## iron(III) oxide (Fe2O3) (C2/c, monoclinic)
r2SCAN+U results
K0: 173 GPa
observed: Fe2O3 (corundum type (alpha), R-3c): bulk modulus = 202.7 GPa (ceramic, ultrasonic)